DFT results

magnesium gallium selenide in P-42m, No. 111 by PET-OMat-S (machine-learned potential) (remark: without LO-TO splitting) -> highest phonon wavenumber at q = 0 (without LO–TO splitting) 284 cm^-1
ScInGaAlAs4 in Pm, No. 6, at 2 GPa by PET-OMAD-S (machine-learned potential) -> cell volume per atom 24.6 Å^3/atom
InAl2B2Sb4As in Imm2, No. 44 by DFT-PBEsol (remark: doubtful: the gap is so narrow that the bands may be inverted) -> me* 0.18 mₑ
α-B in R-3m by hybrid DFT (HSE06) -> calculated direct band gap 2.504 eV [experimental value: B (amorphous): smallest direct gap 2.08 eV (298 K, onset of direct absorption, tentative assignment, 0.37 um film, optical absorption)]
Co4Ni3Pt in P2/m, No. 10 by EAM (force field) -> lowest ω_opt(Γ) (< 0 if imaginary) 69.96 cm^-1
SiO2 in P6322 by hybrid DFT (HSE06) -> calculated direct band gap 7.314 eV [experimental value: SiO2 (P42/mnm): optical gap 8.75 eV (single crystal, 290 K, optical absorption threshold)]
Mg2Pb2SSe3 in P3m1, No. 156 by MS1 -> ΔHf -0.84 eV per atom
plutonium monosilicide in Fm-3m, No. 225 by HISS (remark: not the ground state) -> cell volume per atom 26.1 Å^3/atom [experimental value: PuSi (Pnma): volume 21.85 Å³/atom (diffraction)]
praseodymium oxyselenide in P-3m1, No. 164, on the lattice of Pr2O2S by hybrid DFT (HSE06) -> largest atomic spin magnetic moment 1.875 μB
Gd2AuAs3 in Pnma by PBE+U -> calculated gap between occupied and unoccupied bands at the sampled k-points (may overestimate the band gap, reported as 0 below 0.1 eV) 0.00 eV
lanthanum monosilicate in C2/c, No. 15, -1.5% biaxial strain in the (001) plane by hybrid DFT (HSE06) -> calculated direct band gap 5.592 eV, hole eff. mass (directional harmonic avg.) 2.168 mₑ
C15 ZrCo2 by DFT (LDA) (remark: without LO-TO splitting) -> highest phonon wavenumber at q = 0 (without LO–TO splitting) 326 cm^-1
Pb2SnSiAs4 in I-4, No. 82, on the lattice of Pb2SnSiP4 by sX-LDA -> calculated direct band gap 0.593 eV
Cs2K2ZnBi2 in R-3m, No. 166 by DFT-PBEsol -> cell length a 6.312 Å, c-axis length 28.87 Å, density 4.138 g/cm3, mean NN distance 3.186 Å
Sr2PbB3P3O15 in C2, No. 5, +3% uniaxial strain along [100], other dimensions held by DFT (r2SCAN) -> E_strained − E_unstrained 4.505 meV atom⁻¹, uniaxial stress (tension positive) 4.452 GPa
Pt3Ag5 in Cmmm, No. 65, +2.25% shear strain between [100] and [010] by PET-MAD-S 1.6 (machine-learned potential) -> E_strained − E_unstrained 1.451 meV atom⁻¹, τ 1.290 GPa